Calculated properties

When WMoSTe3 in P3m1, #156 is calculated with rVV10, the lattice constant a is 3.499 Å and the lattice constant c is 13.76 Å.

When Ta3Nb2C5 in C2/m, #12 is calculated with r2SCAN, the lattice constant a is 9.998 Å, the lattice constant b is 4.475 Å and the lattice constant c is 7.068 Å.

We ran PBE on D022 VAl3 in I4/mmm and found that its lattice constant a is 3.772 Å, its lattice constant c is 8.320 Å, its density is 3.699 g/cm³, its mean distance to the nearest neighbour is 2.668 Å and its shortest distance between two atoms is 2.668 Å. Experimentally, VAl3 (I4/mmm) has a = 3.78, c = 8.321 Å (diffraction).

We ran r2SCAN on V substituting for Hf (site 1 of 6) in Hf2CN in Pm (8.33% V) and found that its lattice constant a is 5.573 Å, its lattice constant b is 3.225 Å, its lattice constant c is 7.868 Å, its mean distance from the doped site to its 6 nearest neighbours is 2.281 Å and its change in volume per atom is -1.653 %.

We ran PBE+D3(BJ) on N substituting for S in 2H-TaS2 in P63/mmc (1 in 16) and found that its lattice constant a is 3.283 Å, its lattice constant c is 11.73 Å, its mean distance from the doped site to its 3 nearest neighbours is 2.031 Å and its change in volume per atom is -1.062 %.

We ran PBEsol on Cd-site In (InCd) (site 2 of 2) in CdZn2S3 in P3m1, #156 (substitution level 1/6) and found that its lattice constant a is 3.880 Å, its lattice constant c is 19.45 Å, its mean distance from the doped site to its 4 nearest neighbours is 2.538 Å and its change in volume per atom is 0.974 %.

When Ta2NbWMo2 in Cmm2, #35 is calculated with r2SCAN, the lattice constant a is 3.218 Å, the lattice constant b is 4.631 Å and the lattice constant c is 13.46 Å.

When t-Te is calculated with PBEsol, the lattice constant a is 4.317 Å and the lattice constant c is 5.956 Å. Experiment gives it a = 4.456, c = 5.928 Å (293 K, selected value from a critical compilation).

We ran PBE+D3(BJ) on W-site Bi (BiW) in WMoSe4 in P-3m1, #164 (16.7% Bi substitution) and found that its lattice constant a is 3.342 Å, its lattice constant c is 25.34 Å, its mean distance from the doped site to its 6 nearest neighbours is 2.803 Å and its change in volume per atom is 3.470 %.

We ran PBE on C-site P (PC) in Rb2PdC2 in P-3m1, #164 (biaxial ε∥ = -0.75% on (0001), doping level 1/12) and found that its lattice constant a is 5.415 Å, its lattice constant c is 5.401 Å, its mean distance from the doped site to its nearest neighbour is 1.621 Å and its change in volume per atom is 1.872 %.

We ran r2SCAN on MgZnO2 in Cm and found that its lattice constant a is 21.36 Å, its lattice constant b is 3.264 Å, its lattice constant c is 5.617 Å and its β of the conventional cell is 105.1 °.

When TiSi in Cmmm, #65 is calculated with PBEsol, the lattice constant a is 3.608 Å, the lattice constant b is 4.137 Å, the lattice constant c is 3.787 Å, the density is 4.463 g/cm³, the mean distance to the nearest neighbour is 2.615 Å and the shortest distance between two atoms is 2.615 Å. Measurements on TiSi (yeite, FeB type, Pnma) find a density of 4.24 g/cm³ (single crystal, calculated from EBSD cell and empirical formula).

We ran PBEsol on Bi-site Pb (PbBi) in Li3BiS3 in R3c, #161 (12.5% Pb substitution) and found that its lattice constant a is 10.76 Å, its lattice constant c is 7.981 Å, its mean distance from the doped site to its 3 nearest neighbours is 2.625 Å and its change in volume per atom is -0.031 %.

When Al-site Ga (GaAl) (next to 1 As and 3 P) in Al3P2As in Imm2, #44 (substitution level 1/15) is calculated with LDA, the lattice constant a is 3.893 Å, the lattice constant b is 11.68 Å, the lattice constant c is 5.506 Å, the mean distance from the doped site to its 4 nearest neighbours is 2.374 Å and the change in volume per atom is -0.138 %.

When Ti2CN in P4/mmm is calculated with PBEsol, the lattice constant a is 3.002 Å, the lattice constant c is 4.247 Å, the density is 5.282 g/cm³, the mean distance to the nearest neighbour is 2.123 Å and the shortest distance between two atoms is 2.123 Å.

When Janus SnSSe in P3m1, #156 is calculated with PBE+D3(BJ), the lattice constant a is 3.754 Å, the lattice constant c is 5.910 Å, the density is 5.290 g/cm³, the mean distance to the nearest neighbour is 2.643 Å and the mean spacing of the layers is 5.910 Å.

When O-site F (FO) in CdO in Fm-3m, #225 (substitution level 1/16) is calculated with PBE, the lattice constant a is 4.803 Å, the mean distance from the doped site to its 6 nearest neighbours is 2.486 Å and the change in volume per atom is 1.298 %.

We ran PBEsol on HfTiN2 in P4/mmm, #123 and found that its lattice constant a is 3.094 Å and its lattice constant c is 4.366 Å.

When P-site Ge (GeP) (next to 1 In and 3 Tl) in TlInP2 in Cm, #8 (biaxial ε∥ = -2% in (11-20) ({110} in cubic indices), 25% Ge) is calculated with PBE, the lattice constant a is 7.245 Å, the lattice constant b is 4.369 Å, the lattice constant c is 7.243 Å, the mean distance from the doped site to its 4 nearest neighbours is 2.647 Å and the change in volume per atom is 0.948 %.

When Si substituting for Al (site 1 of 2) in CdAl2S4 in I-4 (1 in 10) is calculated with LDA, the lattice constant a is 5.559 Å, the lattice constant c is 9.789 Å, the mean distance from the doped site to its 4 nearest neighbours is 2.139 Å and the change in volume per atom is 0.949 %.

We ran LDA on Ti4Co7Ge6 in Im-3m and found that its lattice constant a is 7.487 Å.

When Se substituting for S in orthorhombic GeS in Pnma (1 in 16) is calculated with r2SCAN+rVV10, the lattice constant a is 10.64 Å, the lattice constant b is 3.613 Å, the lattice constant c is 4.449 Å, the mean distance from the doped site to its 3 nearest neighbours is 2.544 Å and the change in volume per atom is 0.847 %.

When W4BO in I-4m2, #119 is calculated with PBE, the lattice constant a is 4.355 Å, the lattice constant c is 8.040 Å, the density is 16.60 g/cm³, the mean distance to the nearest neighbour is 2.173 Å and the shortest distance between two atoms is 2.163 Å.

We ran PBEsol on monoclinic CoGe in C2/m and found that its lattice constant a is 11.54 Å, its lattice constant b is 3.720 Å, its lattice constant c is 4.872 Å, its density is 8.472 g/cm³, its mean distance to the nearest neighbour is 2.370 Å and its β of the conventional cell is 99.67 °. In the lab, it shows a = 11.65, b = 3.807, c = 4.945 Å (on the paper's own axes) and a density of 8.24 g/cm³ (Ni3Sn4 type, pycnometric).

When Mo4S5Se3 in P3m1 is calculated with rev-vdW-DF2, the lattice constant a is 3.216 Å and the lattice constant c is 25.17 Å.

When Pt5S2Se8 in P1, #1 is calculated with rVV10, the lattice constant a is 3.784 Å, the lattice constant b is 5.148 Å and the lattice constant c is 16.49 Å.

When In3As2Sb in P3m1, #156 is calculated with r2SCAN, the lattice constant a is 4.430 Å and the lattice constant c is 10.86 Å.

When K2MnTe2 in C2/c, #15 is calculated with PBE, the lattice constant a is 10.26 Å, the lattice constant b is 14.30 Å and the lattice constant c is 7.002 Å.

When Co-site Cu (CuCo) in CaF2-type CoSi2 (substitution level 1/8) is calculated with PBE, the lattice constant a is 5.381 Å, the mean distance from the doped site to its 8 nearest neighbours is 2.403 Å and the change in volume per atom is 1.225 %.

When Zr2SSeTe2 in P3m1, #156 is calculated with PBE+D3(BJ), the lattice constant a is 3.737 Å and the lattice constant c is 12.97 Å.

When Ge-site Sb (SbGe) in phenacite-type Ge3N4 (substitution level 1/12) is calculated with PBE, the lattice constant a is 8.232 Å, the lattice constant c is 3.163 Å, the mean distance from the doped site to its 4 nearest neighbours is 2.052 Å and the change in volume per atom is 3.527 %.

We ran PBE on Cd2Zn2S3Se in Pmm2, #25 and found that its lattice constant a is 4.038 Å, its lattice constant b is 4.062 Å, its lattice constant c is 11.63 Å, its density is 4.621 g/cm³, its mean distance to the nearest neighbour is 2.442 Å and its mean distance from Se to its 4 nearest neighbours is 2.562 Å.